AlScO<sub>3</sub> [C2/m, no. 12] was studied in PBEsol, where its hole conductivity effective mass (directional harmonic mean) equals 2.215 m₀.
Within PBE0@PBE, CdI2-type PtO<sub>2</sub> (biaxial ε<sub>∥</sub> = +1.2%, (0001) plane) is found to have a calculated smallest valence-to-conduction band gap at the same k-point of 4.122 eV.
Within PBEsol, CSi<sub>2</sub>N<sub>4</sub> [P2<sub>1</sub>/m, no. 11] is found to have a mean atomic volume of 9.0 A^3/atom.
Within rev-vdW-DF2, HgCdSe2 [P3m1] (at 1 GPa) is found to have a frequency of the lowest Γ-point optical mode (negative values denote imaginary frequencies) of 21.52 cm^-1.
Within PET-MAD-S 1.6 (machine-learned potential), ordered Ge<sub>0.5</sub>Sn<sub>2.5</sub>N<sub>4</sub> [R-3m, no. 166] is found to have a ΔE<sub>f</sub> of 0.07 eV atom⁻¹.
Within PBE, Pb<sub>3</sub>Ge<sub>3</sub>Si<sub>4</sub> [Imm2, no. 44] is found to have a ρ<sub>calc</sub> of 5.771 g cm⁻³, an average nearest-neighbor distance of 2.542 Å, a length of lattice vector a of 4.116 Å, a lattice constant b of 4.231 Å, a unit-cell parameter c of 31.45 Å and a mean distance d<sub>avg</sub> of the 4 nearest atoms from the Pb site of 2.819 Å.
Within PBEsol, Sr2MnSnO6 [I4/m] is found to have a ΔE<sub>f</sub> of -2.30 eV atom⁻¹.
Within MACE-MPA-0 (machine-learned potential), rutile SnO<sub>2</sub> (+1.6% (001) biaxial strain, out-of-plane dimension fixed) is found to have an E<sub>strained</sub> − E<sub>unstrained</sub> of 6.802 meV atom⁻¹ and a ⟨σ<sub>∥</sub>⟩ (tension positive) of 5.202 GPa.
Within GFN1-xTB (tight binding), GeSi9 [R3m] is found to have a frequency of the lowest Γ-point optical mode (negative values denote imaginary frequencies) of 60.68 cm^-1.
monoclinic ZrO<sub>2</sub> [P2<sub>1</sub>/c, no. 14] (biaxial ε<sub>∥</sub> = -0.75%, (001) plane) was studied in MACE-MPA-0 (machine-learned potential), where its mean atomic volume equals 12.2 A^3/atom. In experiments on unstrained ZrO2 (P21/c), the volume is 11.73 Å³/atom (298 K, diffraction).
Ge<sub>2</sub>NPO [Cc, no. 9] (biaxial ε<sub>∥</sub> = +1.2%, (001) plane) was studied in PBEsol, where its calculated smallest valence-to-conduction band gap at the same k-point equals 2.188 eV.
Within PBEsol, ordered In<sub>0.8</sub>Ga<sub>0.2</sub>P [Imm2, no. 44] (+3% axial strain along [001] at fixed cross-section) is found to have a hole conductivity effective mass (directional harmonic mean) of 0.104 m₀, an E<sub>strained</sub> − E<sub>unstrained</sub> of 6.589 meV atom⁻¹ and an applied uniaxial stress (σ > 0 for tension) of 2.922 GPa.
Within r2SCAN, Pb2ZrTiO6 [Imm2] (+2.25% shear strain between [001] and [010]) is found to have a conduction-band effective mass of 1.03 m₀.
rock-salt SnAs [Fm-3m, no. 225] was studied in PBE, where its N(E) within ~0.2 eV of E<sub>F</sub> equals 0.320 states/eV per atom and its average v<sub>F</sub> equals 14.74 10⁵ m/s.
ordered Si<sub>0.5</sub>Sn<sub>0.5</sub> [Cm, no. 8] was studied in PET-MAD-S 1.6 (machine-learned potential), where its ΔE<sub>f</sub> equals 0.14 eV atom⁻¹.
Within LDA, ordered Sn<sub>0.5</sub>Ge<sub>0.5</sub> [P3m1, no. 156] is found to have a mean atomic volume of 28.2 A^3/atom.